Q: What does N12 give for TaCo3 (R-3m) (remark: doubtful: it includes the strain energy of another functional's geometry)?
A: The E_form is -0.28 eV/atom.

Q: What does PBEsol give for orthorhombic Ca2BiTaO6 (Amm2, orthorhombic)?
A: The E_form is -2.45 eV/atom.

Q: What does SCAN+rVV10 give for orthorhombic AgTeS2 (Pmn21, orthorhombic) (remark: doubtful: the average over energy may be far from the value at the Fermi level itself, and can even change the other way)?
A: The average DOS within approximately ±0.2 eV of the Fermi level is 0.182 states/eV per atom.

Q: What does PET-OMat-S (machine-learned potential) give for MnFe6Co (Pmm2)?
A: The bulk modulus is 145 GPa.

Task: estimate the r2SCAN+rVV10 result for trigonal WNb3C2N2 (P3m1, trigonal).
Answer: average DOS within approximately ±0.2 eV of the Fermi level 0.257 states/eV per atom

Q: What does PBEsol give for Ag6BiSbS4Se4 (P1)?
A: The volume per atom is 25.2 Å³ per atom.

Q: What does GW (G₀W₀@r2SCAN) give for In3PAs2 (I-4m2)?
A: The theoretical bandgap is 0.63 eV.
As measured, In3PAs2 (alloy, F-43m) has a band gap of 0.7 eV (0 K, transmission edge and photoluminescence).

Task: estimate the PBEsol result for FeAg2CuO4 (P2/m).
Answer: a 5.317 Å, lattice constant b 2.841 Å, cell length c 6.374 Å, density 7.227 g/cm^3, average nearest-neighbor distance ⟨dNN⟩ 1.940 Å and lattice angle β of the conventional cell 107.7 °